1. chalcopyrite CuAlS2 (space group I-42d): GGA-PBEsol (remark: without LO-TO splitting) top optical phonon 436 cm-1; vs observed: highest zone-centre phonon = 446 cm⁻¹ (single crystal, 300 K, Raman scattering)
2. Rb2PdF5 (space group P4/mmm), at 5 GPa: HSE12s (remark: without LO-TO splitting) top optical phonon 582 cm-1
3. In3AsS3 (space group Cm): r²SCAN (remark: without LO-TO splitting) top optical phonon 344 cm-1
4. trichromium silicide (Cr3Si) (space group Pm-3n): r²SCAN (remark: without LO-TO splitting) top optical phonon 430 cm-1
5. CuHg2ScTe4 (space group Cm): GGA-PBEsol (remark: without LO-TO splitting) top optical phonon 251 cm-1
6. β-lead dioxide, biaxial ε∥ = +0.5%, (110) plane: GGA-PBEsol (remark: without LO-TO splitting) top optical phonon 606 cm-1; vs observed: unstrained PbO2 (P42/mnm): highest zone-centre phonon = 653 cm⁻¹ (Raman)
7. Ga4As2BiP (space group I-4), biaxial ε∥ = +0.8%, (110) plane: PET-OMat-S (machine-learned potential) (remark: without LO-TO splitting) top optical phonon 302 cm-1
8. CaMnRhP2 (space group I-4m2), +1% [100] uniaxial strain, lateral dimensions fixed: HSE06 (remark: without LO-TO splitting) top optical phonon 401 cm-1
9. Sc3AsS2Se4 (space group Cm): MACE-MPA-0+D3(BJ) (machine-learned potential) (remark: without LO-TO splitting) top optical phonon 300 cm-1
10. Pb3SnTe4 (space group C2/m): GAM (remark: without LO-TO splitting) top optical phonon 94 cm-1; vs observed: Sn0.25Pb0.75Te (alloy, Fm-3m): highest zone-centre phonon = 35.7 cm⁻¹ (film, 300 K, infrared reflectivity)
11. ZrZnNi4 (space group F-43m), at 2.5 GPa: HSE12s (remark: without LO-TO splitting) top optical phonon 393 cm-1
12. Nb2Ta (space group C2/m), +1% uniaxial strain along [100]: GGA-PBEsol (remark: doubtful: it relaxed to a cell whose proportions differ from the given one's by over 8%; without LO-TO splitting) top optical phonon 196 cm-1
13. AuAl (space group P-6m2): N12 (remark: without LO-TO splitting) top optical phonon 239 cm-1
14. In5GaSb6 (space group C222): GGA-PBEsol (remark: without LO-TO splitting) top optical phonon 197 cm-1
15. Rb2Ca2SbBi (space group P4mm): r²SCAN+D4 (remark: without LO-TO splitting) top optical phonon 196 cm-1
16. CaPdF6 (space group Fm-3m): SevenNet-l3i5 (machine-learned potential) (remark: without LO-TO splitting) top optical phonon 634 cm-1